Simulation summary

[DFT (r2SCAN)] orthorhombic V₂Pt₃ intermetallic (space group Immm), +1.5% isotropic strain within the (100) plane: density of states within about 0.2 eV of the Fermi level = 0.791 states/eV per atom, energy relative to the unstrained cell = 10.71 meV/atom, mean in-plane stress, positive in tension = 7.790 GPa
[PBEsol+SOC] tetragonal Co₂PtNi intermetallic (space group P4/mmm), -2.4% isotropic strain within the (001) plane: density of states within about 0.2 eV of the Fermi level = 1.010 states/eV per atom, largest spin moment on one atom = 1.719 μB, largest orbital moment on one atom, in size = 0.087 μB
[DFT (r2SCAN)] tetragonal SrPb₂SnTe₄ (strontium lead tin telluride) (space group P4/mmm), shear strain of +1.5% between the [110] and [001] directions: mean distance to the nearest neighbour = 3.237 Å, shortest distance from Sn to its first shell of neighbours = 3.205 Å, longest distance from Sn to its first shell of neighbours = 3.268 Å
[PBEsol+DMFT] cubic ScNi₇O₁₂ (scandium nickel oxide) (space group Im-3): largest lasting moment of a d shell in the paramagnet = 1.121 μB, largest instantaneous moment of a d shell = 1.437 μB
[EV93] orthorhombic-I ZrO₂ (space group Pbca), shear strain of +3% between the [010] and [001] directions: theoretical band gap = 4.0 eV [lab value: unstrained ZrO2 (phase not stated): band gap = 5.8 eV (indirect)]
[hybrid DFT (HSE06)] tetragonal ordered LaAs₀.₈Sb₀.₂ (space group I4/mmm): density of states within about 0.2 eV of the Fermi level = 0.039 states/eV per atom
[DFT (PBEsol)] trigonal Ce₂AgAuSi₂ (cerium silver gold silicide) (space group P3m1), ε_[1-100] = -1.5%, uniaxial: lattice constant a = 4.275 Å, lattice constant c = 7.931 Å, density = 8.416 g/cm³, mean distance to the nearest neighbour = 2.692 Å, shortest distance from Au to its first shell of neighbours = 2.469 Å, longest distance from Au to its first shell of neighbours = 2.483 Å
[DFT (r2SCAN)] orthorhombic RuSrO₃: density of states within about 0.4 eV of the Fermi level = 0.284 states/eV per atom, spin polarisation near the Fermi level = -89.39 %, largest spin moment on one atom = 1.256 μB [lab value: ordered moment = 1.4 μB (for Ru, neutron powder diffraction)]
[hybrid DFT (HSE06)] YCuSnS3 (space group P21/m), +3% biaxial strain in the (001) plane: longest distance from Sn to its first shell of neighbours = 2.676 Å, strain normal to the (001) plane = -2.278 %
[MACE-MPA-0 (machine-learned potential)] orthorhombic Bi₂SnO₅ (bismuth tin oxide) (space group Cmc2₁): energy of formation = -1.5 eV per atom
[PBEsol+DMFT] Co9B2Ge4 (space group I-42m), +4.5% uniaxial strain along [001]: theoretical band gap = 0.0 eV
[hybrid DFT (HSE06)] trigonal Zn₃Cd₃S₂Se₄ (space group P3m1): volume = 25 Å³ per atom
[DFT (r2SCAN)] tetragonal Ni₅GaP (nickel gallium phosphide) (space group P4/mmm): volume = 11 Å³ per atom
[PET-MAD-S 1.6 (machine-learned potential)] Ta3VAu2 (space group P1) (remark: without LO-TO splitting): top optical phonon = 251 cm⁻¹
[hybrid DFT (HSE06)] SbInO3 (space group Pnma), +3.6% shear strain between [010] and [001]: theoretical band gap = 2.9 eV
[HSE06+D3(BJ)] C18H14O2Se2 (space group P-1), -1.5% biaxial strain in the (010) plane (remark: doubtful): mean electron mass = 1.03 electron masses